Compound & Symmetry & Case & Functional & Remark & Calculated smallest direct gap [eV] & experiment \\
\hline
Ru$_{4}$Ge$_{3}$Si & R3, rhombohedral & -2% equibiaxial strain in (0001) & mBJ & - & 0.306 & - \\
lithium zinc phosphide & F$\bar{4}$3m, cubic & -1% equibiaxial strain in (001) & HSE06@PBE & - & 2.476 & - \\
BaSnTi2O6 & P4/mmm & - & LDA & - & 1.526 & - \\
lead titanate & I4/mcm, tetragonal & - & PBE0 & - & 3.662 & - \\
SnGeS$_{3}$Se & Ima2, orthorhombic & in the SnPtS$_{3}$Se lattice & PBEsol & doubtful: the gap is so narrow that the bands may be crossed or inverted & 0.271 & - \\
anti-Ruddlesden-Popper Ca$_{4}$P$_{2}$O & - & - & r²SCAN+D3(BJ) & - & 1.840 & - \\
Y$_{2}$ScIn$_{3}$N$_{6}$ & C2, monoclinic & - & GLLB-SC & - & 2.494 & - \\
GaB$_{3}$N$_{2}$P$_{2}$ & Pmm2, orthorhombic & - & HSE06@PBE & - & 2.223 & - \\
Li2SnMoO6 & R-3 & -4.5% biaxial strain in the (0001) plane, other dimensions held & HSE06 & - & 4.229 & - \\
YSc$_{2}$N$_{3}$ & P$\bar{3}$m1, trigonal & - & r2SCAN & - & 1.136 & - \\
hexagonal sodium carbonate & - & +3% equibiaxial strain in (0001) & RPBE+D3 & - & 3.430 & - \\
GeSi$_{3}$ & Pmc2$_{1}$, orthorhombic & - & r2SCAN & - & 0.613 & - \\
Cd$_{3}$In$_{2}$GeO$_{8}$ & Cm, monoclinic & ε = -3% along [100], all other strain components zero & PBE & - & 0.738 & - \\
Ga$_{3}$AlN$_{4}$ & P3m1, trigonal & +1% equibiaxial strain in (0001) & PBEsol & - & 2.234 & Ga3AlN4 (alloy, P63mc): band gap 3.95 eV (film, 106 nm, 300 K, spectroscopic ellipsometry) \\
SrSnBr4 & P4/nmm & at 2 GPa & PBE0@PBE & - & 4.304 & - \\
KHAs$_{2}$O$_{6}$ & P2$_{1}$/c, monoclinic & (100)-plane biaxial strain: +3.6%, cell clamped out of plane & HSE06@PBE & - & 4.399 & - \\